How well do first-principles methods describe C3H6Cl4CuN2O (P21/c)?

Volume. In the lab it is 13.40 Å³/atom (diffraction). Calculations give 12.84 Å³/atom with r²SCAN+rVV10.